DFT results

1. Ga4P3Sb (Amm2): DFT-LDA transverse speed of sound in a polycrystal 3.139 km/s, elastic Debye temperature 371.2 K
2. HfSnS4 (No. 164), +0.8% biaxial strain in the (0001) plane: r²SCAN computed band gap 1.2 eV
3. Ba2ScTaO6 (No. 25), +3% uniaxial strain along [100]: r²SCAN energy relative to the unstrained cell 9.722 meV/atom, uniaxial stress, positive in tension 7.331 GPa
4. Li5TaO5 (No. 12): vdW-DF-cx (remark: doubtful) mean electron effective mass 0.98 electron masses
5. tetragonal PbTiO3 (P4mm), +1.5% uniaxial strain along [110]: GGA-PBEsol computed band gap 1.8 eV
6. Ba2ZrPbO6 (No. 87): SevenNet-l3i5 (machine-learned potential) lowest optical phonon at the zone centre (negative if imaginary) 12.03 cm⁻¹
7. CdSnSTe (No. 160): GGA-PBEsol volume 30 Å³ per atom
8. ordered Sn0.75Ge0.25O (No. 8), at 8 GPa: GGA-PBEsol computed band gap 0.9 eV
9. TiSi3O8 (No. 65): r2SCANh computed band gap 3.2 eV
10. CrSnS4 (No. 65): GGA-PBE density 3.971 g/cm³, mean distance to the nearest neighbour 2.396 Å, lattice constant a 8.172 Å, lattice constant b 8.210 Å, lattice constant c 3.727 Å, mean distance from the Sn site to its 6 nearest neighbours 2.565 Å
11. NiFe (No. 187): DFT-LDA net magnetic moment 1.5 μB per atom [measured: Fe0.5Ni0.5 (alloy, Fm-3m): saturation moment per atom = 1.69 μB (experimental value quoted from Swartzendruber et al.)]
12. Al3As2Sb (I-4m2): r²SCAN volume 25 Å³ per atom
13. α-Si3N4 (P31c): GGA-PBE formation energy -1.1 eV per atom [measured: formation enthalpy = -828.9 kJ/mol, or -1.227 eV/atom (α)]
14. BaTiO2S (Pm), -2.4% uniaxial strain along [010], other dimensions held: SevenNet-0 (machine-learned potential) energy relative to the unstrained cell 5.126 meV/atom, uniaxial stress, positive in tension -3.774 GPa
15. ordered Mo0.5W0.5SSe (No. 187): DFT-LDA (remark: doubtful: it includes the strain energy of another functional's geometry) formation energy -0.9 eV per atom
16. tungsten ditelluride, free-standing 2D crystal, -0.8% uniaxial strain in its plane, at right angles to a shortest lattice vector: CHGNet 0.3.0 (machine-learned potential) energy relative to the unstrained cell 0.289 meV/atom, uniaxial stress, positive in tension -0.327 N/m